[r²SCAN+rVV10] ZnBe3Te4 (space group P3m1): density = 5.25 g/cm³, energy above competing phases = 29 meV/atom, cohesive energy = 3.37 eV/atom
[HSE06 hybrid DFT] Ga2SiS2 (space group P-3m1): calculated least direct gap = 1.75 eV, calculated band gap with spin-orbit coupling = 1.73 eV
[r2SCAN meta-GGA] CsZr21Bi14N14 (space group R-3): calculated band gap = 0.00 eV
[an optimally tuned hybrid (PBE-based, with a spin-orbit correction)] chalcopyrite CdSnP2 (space group I-42d): calculated excess of the least direct gap over the band gap, by the optimally tuned hybrid = 0.00 eV
[r2SCAN meta-GGA] Mg4Hg2O3 (space group P-3m1): volume = 13.1 Å³/atom
[r2SCAN meta-GGA] Pd2Ta5N4 (space group P63/mmc), no spin: formation energy = -0.97 eV/atom
[r²SCAN+rVV10] SrSn2S3 (space group Imm2): formation energy = -1.12 eV/atom
[r²SCAN+rVV10] HgZn3Te4 (space group Pmc21): shear modulus = 21 GPa, Young's modulus = 54 GPa
[HSE06 hybrid DFT] Ba3Sr9Bi4Br12 (space group C2): calculated band gap with spin-orbit coupling = 1.69 eV, energy above competing phases = 39 meV/atom
[r2SCAN meta-GGA] Sn4B2O11 (space group Pnc2): volume = 11.5 Å³/atom
[r²SCAN+rVV10] (CO2)2(SO3) (space group P2_1): hole self-trapping energy = 0.35 eV, depth of the self-trapped hole's level = 1.07 eV
[r²SCAN+rVV10] LiBaCuSnS4 (space group I-4): bulk modulus = 48 GPa
[r2SCAN meta-GGA] Be2SnSiAs4 (space group P2_1): volume = 20.6 Å³/atom
[r2SCAN meta-GGA] Rh4Zr3Te4 (110) (space group P-43m): adsorption energy of whole H2 in r2SCAN = -0.65 eV
[r²SCAN+rVV10] TaSeS (space group C2): density = 7.44 g/cm³, energy above competing phases = 17 meV/atom, cohesive energy = 5.77 eV/atom, states at Fermi level = 0.25 per eV per atom
[r2SCAN meta-GGA] HfW2B3 (001) (space group Cmcm): surface energy = 3.18 J/m2
[DD-RSH-CAM with spin-orbit coupling] Mg2Sn3O8 (space group R-3m): calculated excess of the least direct gap over the band gap by DD-RSH-CAM = 0.00 eV
[r²SCAN+rVV10] Li2Ag8Pb5Mg5S20 (space group C2), V_Ag^0 center: change of the net moment by a vacancy = 0.00 μB
[PBE0] Ba23Sr6NiO30 (space group P1): volume = 20.2 Å³/atom
[r2SCAN meta-GGA] BaCaLuHO3 (space group Pnma): shear modulus = 52 GPa, Young's modulus = 130 GPa
[r²SCAN+U] La16Ni7CoO32 (space group P2/m), interstitial O: binding energy of one added O atom = 0.62 eV, volume that one added O atom takes up = 1.5 Å³, change of the cell's net moment with one O atom added = 2 μB, size of the change of volume on adding one O atom = 1.5 Å³
[r²SCAN+rVV10] Ac4TeSeS4 (space group P2_1/m): magnetic moment = 0.00 μB/atom
[r2SCAN meta-GGA] Co3Rh8Ge4 (space group P4/mmm): formation energy = -0.35 eV/atom
[r2SCAN meta-GGA] LiCd2AlTe4 (space group I-4): volume = 32.4 Å³/atom
[r2SCAN meta-GGA] Hg3BeS4 (space group I-42m): formation energy = -0.44 eV/atom
[r2SCAN meta-GGA] LaYCoAlO6 (space group P2_1): magnetic moment = 0.00 μB/atom
[r2SCAN meta-GGA] BiNbO4 (space group Pnna): volume = 14.0 Å³/atom [observed: volume 13.83 Å³/atom (diffraction)]
[r²SCANh] NaNb3O8 (space group P2_1/m): calculated least direct gap = 4.02 eV, calculated band gap with spin-orbit coupling = 3.65 eV, density = 3.94 g/cm³, energy above competing phases = 64 meV/atom
[r²SCAN+rVV10] Cs3Nb9Sb7 (space group C2/m): density = 6.77 g/cm³, energy above competing phases = 88 meV/atom, cohesive energy = 4.73 eV/atom, states at Fermi level = 0.44 per eV per atom
[the study of adsorption in BEEF-vdW (on RPBE's structures)] Ti2GeSi (space group Pmn21), (120) surface, slab: large: spread of the adsorption energy of H over BEEF-vdW's ensemble = 0.06 eV
[r2SCAN meta-GGA] LuBi3O6 (space group R-3): density = 8.83 g/cm³, energy above competing phases = 67 meV/atom, cohesive energy = 4.68 eV/atom
[r²SCAN+rVV10] GeSi3H2Br2 (space group Pm): calculated band gap = 1.81 eV